Simulation summary

We ran r²SCAN on BiSbTeSe$_2$ (R3m, no. 160) and found that its V/N is 31.2 Å^3/atom. We ran r²SCAN on Ni2Sc8N8H (C2/m) and found that its V/N is 11.0 Å^3/atom. We ran r²SCAN+rVV10 on Pt$_2$Pr$_2$O$_7$ pyrochlore and found that its V/N is 13.0 Å^3/atom. When Ru$_3$W (P$\bar{6}$m2, no. 187) is calculated with r²SCAN, the V/N is 14.1 Å^3/atom. We ran r²SCAN+rVV10 on SnCa$_4$Te$_5$ (R$\bar{3}$m, no. 166) and found that its V/N is 32.1 Å^3/atom. When Ba$_{16}$GeO$_{17}$ (P1, no. 1) is calculated with r²SCAN+rVV10, the V/N is 20.8 Å^3/atom. We ran r²SCAN+rVV10 on Ag2BeTe2 (Fdd2) and found that its V/N is 23.6 Å^3/atom. When Zn$_2$AsP (Pca2$_1$, no. 29) is calculated with r²SCAN+rVV10, the V/N is 18.0 Å^3/atom. We ran r²SCAN on VC (P6$_3$/mmc, no. 194) and found that its V/N is 9.0 Å^3/atom. Measurements on VC (Fm-3m) find a volume of 9.14 Å³/atom (diffraction). When Ga$_4$Na$_3$CsSb$_{16}$ (P2$_1$/m, no. 11) is calculated with r²SCAN+rVV10, the V/N is 31.5 Å^3/atom. We ran r²SCAN on Nb12SnGe3 (R-3c) and found that its V/N is 17.5 Å^3/atom. When NbInBr$_6$ (P312, no. 149) is calculated with r²SCAN+rVV10, the V/N is 31.6 Å^3/atom. When Pt$_7$Mn$_5$ (Pmmm, no. 47) is calculated with r²SCAN, the V/N is 14.9 Å^3/atom. When CeHf2O6 (P-31m) is calculated with r²SCAN, the V/N is 13.6 Å^3/atom. We ran r²SCANh on MnZn$_2$F$_6$ (C2/m, no. 12) and found that its V/N is 12.5 Å^3/atom. We ran r²SCAN on Zn4Si10O23F2 (P21212) and found that its V/N is 14.1 Å^3/atom.